DFT results

According to r2SCAN, Ga4Sr [#69] has a unit-cell parameter a of 6.264 Å, a cell length b of 6.268 Å, a unit-cell parameter c of 10.67 Å, a crystallographic density D_x of 5.809 g/cm^3, an avg. NN distance r_NN of 2.732 Å and a Ga–neighbour distance averaged over the 4 closest atoms of 2.613 Å. At the r2SCAN level, CaMg3Zn [#107] shows a unit-cell parameter a of 4.360 Å, a unit-cell parameter c of 13.12 Å, a crystallographic density D_x of 2.376 g/cm^3 and an avg. NN distance r_NN of 2.841 Å. At the r2SCAN level, CdMgO3Zn [#156] (at 10 GPa) shows a unit-cell parameter a of 3.225 Å, a unit-cell parameter c of 8.229 Å, a crystallographic density D_x of 5.602 g/cm^3, an avg. NN distance r_NN of 1.955 Å, a min. Cd–1NN distance of 2.131 Å and a longest Cd–X distance (X = first-shell neighbor) of 2.149 Å. At the r2SCAN level, KS8 [I-4m2] shows a unit-cell parameter a of 6.984 Å, a unit-cell parameter c of 10.90 Å, a crystallographic density D_x of 1.847 g/cm^3, an avg. NN distance r_NN of 2.071 Å and a mean nearest-neighbor distance d_NN(S) of 1.919 Å. According to r²SCAN+D3(BJ), MoSSe [P3m1] has a unit-cell parameter a of 3.233 Å, a unit-cell parameter c of 25.36 Å, a crystallographic density D_x of 5.989 g/cm^3 and an avg. NN distance r_NN of 2.454 Å. Experiment gives MoSSe (P3m1) a = 3.25 Å (film, 1 layer, 13 K, STM height profile). At the r2SCAN level, ordered Ba2Si0.5Ge0.5S2Se2 [#6] (-1.5% uniaxial strain along [010]) shows a unit-cell parameter a of 7.008 Å, a cell length b of 6.776 Å, a unit-cell parameter c of 9.071 Å, a crystallographic density D_x of 4.447 g/cm^3, an avg. NN distance r_NN of 2.501 Å and a min. Ba–1NN distance of 3.179 Å. According to r2SCAN, AlB3N4 [#115] has a unit-cell parameter a of 2.669 Å, a unit-cell parameter c of 7.763 Å, a crystallographic density D_x of 3.467 g/cm^3 and an avg. NN distance r_NN of 1.625 Å. According to r²SCAN+D3(BJ), Si4Ta3Te4Zr [#107] (+2.4% biaxial strain in the (001) plane) has a unit-cell parameter a of 5.140 Å, a unit-cell parameter c of 19.82 Å, a crystallographic density D_x of 7.970 g/cm^3, an avg. NN distance r_NN of 2.710 Å, a min. Zr–1NN distance of 2.761 Å and a longest Zr–X distance (X = first-shell neighbor) of 2.893 Å. At the r²SCAN+D3(BJ) level, SeTeW [#12] (-3% biaxial strain in the (100) plane) shows a unit-cell parameter a of 15.18 Å, a cell length b of 3.256 Å, a unit-cell parameter c of 6.048 Å, a crystallographic density D_x of 9.413 g/cm^3, an avg. NN distance r_NN of 2.595 Å and a min. Te–1NN distance of 2.788 Å. According to r2SCAN, AcBrS [#129] has a unit-cell parameter a of 5.127 Å, a unit-cell parameter c of 7.339 Å, a crystallographic density D_x of 5.836 g/cm^3, an avg. NN distance r_NN of 3.099 Å, a min. S–1NN distance of 2.969 Å and a longest S–X distance (X = first-shell neighbor) of 2.969 Å. At the r2SCAN level, ordered TiTa0.5Nb0.5C2 [#99] shows a unit-cell parameter a of 3.119 Å, a unit-cell parameter c of 8.807 Å, a crystallographic density D_x of 8.092 g/cm^3 and an avg. NN distance r_NN of 2.148 Å. At the PBEsol level, CeCo2P2 [I4/mmm] (remark: doubtful) shows a unit-cell parameter a of 3.834 Å, a unit-cell parameter c of 9.414 Å, a crystallographic density D_x of 7.676 g/cm^3 and an avg. NN distance r_NN of 2.381 Å. In experiments on it, a = 3.895, c = 9.604 Å. At the r2SCAN level, La3PS2 [#12] shows a unit-cell parameter a of 7.284 Å, a cell length b of 12.62 Å, a unit-cell parameter c of 4.210 Å, a crystallographic density D_x of 5.379 g/cm^3, an avg. NN distance r_NN of 2.961 Å and a S–neighbour distance averaged over the 6 closest atoms of 2.985 Å. At the r2SCAN level, OSr2Te [#129] shows a unit-cell parameter a of 4.790 Å, a unit-cell parameter c of 9.544 Å, a crystallographic density D_x of 4.835 g/cm^3 and an avg. NN distance r_NN of 2.662 Å. At the r2SCAN level, TiV2Rh9 [P-3m1] shows a unit-cell parameter a of 5.358 Å, a unit-cell parameter c of 6.563 Å, a crystallographic density D_x of 10.95 g/cm^3 and an avg. NN distance r_NN of 2.662 Å. According to r²SCAN+D3(BJ), alpha-gallium telluride has a unit-cell parameter a of 17.60 Å, a cell length b of 4.088 Å, a unit-cell parameter c of 10.55 Å, a crystallographic density D_x of 5.374 g/cm^3, an avg. NN distance r_NN of 2.539 Å and an angle between the a and c axes of the conventional cell of 105.4 deg. Experiment gives GaTe (C2/m) a = 17.404, b = 4.077, c = 10.456 Å (on the paper's own axes) and a density of 5.44 g/cm³ (monoclinic). According to HSE06, As4HgSc4Se [#160] has a unit-cell parameter a of 4.342 Å, a unit-cell parameter c of 52.51 Å, a crystallographic density D_x of 4.410 g/cm^3, an avg. NN distance r_NN of 2.612 Å, a min. Se–1NN distance of 2.571 Å and a longest Se–X distance (X = first-shell neighbor) of 2.746 Å. According to r2SCAN, Mg2NiN2 [C2/m] has a unit-cell parameter a of 10.41 Å, a cell length b of 4.104 Å, a unit-cell parameter c of 6.675 Å, a crystallographic density D_x of 3.742 g/cm^3, an avg. NN distance r_NN of 1.924 Å and an angle between the a and c axes of the conventional cell of 122.6 deg. At the r2SCAN level, TiCuB [Cmcm] shows a unit-cell parameter a of 3.252 Å, a cell length b of 13.24 Å, a unit-cell parameter c of 3.007 Å, a crystallographic density D_x of 6.270 g/cm^3 and an avg. NN distance r_NN of 2.116 Å. According to HSE06, ordered In0.5Al0.5GaO3 [#8] has a unit-cell parameter a of 12.43 Å, a cell length b of 3.091 Å, a unit-cell parameter c of 5.913 Å, a crystallographic density D_x of 5.670 g/cm^3, an avg. NN distance r_NN of 1.876 Å and an angle between the a and c axes of the conventional cell of 103.3 deg. According to r2SCAN, AuMg3N [#221] has a unit-cell parameter a of 4.229 Å, a crystallographic density D_x of 6.234 g/cm^3 and an avg. NN distance r_NN of 2.290 Å. According to r2SCAN, ordered FrAuSe0.75S0.25 [#44] (at 1.5 GPa) has a unit-cell parameter a of 7.129 Å, a cell length b of 13.63 Å, a unit-cell parameter c of 8.621 Å, a crystallographic density D_x of 7.727 g/cm^3, an avg. NN distance r_NN of 2.798 Å and a min. Se–1NN distance of 2.432 Å. At the r2SCAN level, GeNi3 [#194] (+1.2% uniaxial strain along [1-100]) shows a unit-cell parameter a of 5.063 Å, a unit-cell parameter c of 4.027 Å, a crystallographic density D_x of 9.314 g/cm^3, an avg. NN distance r_NN of 2.483 Å, a min. Ni–1NN distance of 2.481 Å and a longest Ni–X distance (X = first-shell neighbor) of 2.537 Å. According to r2SCAN, ordered Ge0.25Si0.75 [#51] (+2% uniaxial strain along [100]) has a unit-cell parameter a of 3.963 Å, a cell length b of 3.885 Å, a unit-cell parameter c of 10.89 Å, a crystallographic density D_x of 3.107 g/cm^3, an avg. NN distance r_NN of 2.376 Å and a min. Si–1NN distance of 2.367 Å.